DFT results

## wurtzite ZnS in P6₃mc
PET-OMat-S (machine-learned potential) results
remark: without LO-TO splitting
ω_max(Γ): 323 cm^-1
measured: ZnS (F-43m): highest zone-centre phonon = 276.9 cm⁻¹ (inelastic neutron scattering at room temperature)

## trigonal AuAg₂In in P3̄m1
GGA-PBEsol results
remark: without LO-TO splitting
ω_max(Γ): 169 cm^-1

## hcp Y in P63/mmc
GGA-PBEsol results
remark: without LO-TO splitting
ω_max(Γ): 157 cm^-1

## FeB-type TiSi
GGA-PBEsol results
remark: without LO-TO splitting
ω_max(Γ): 465 cm^-1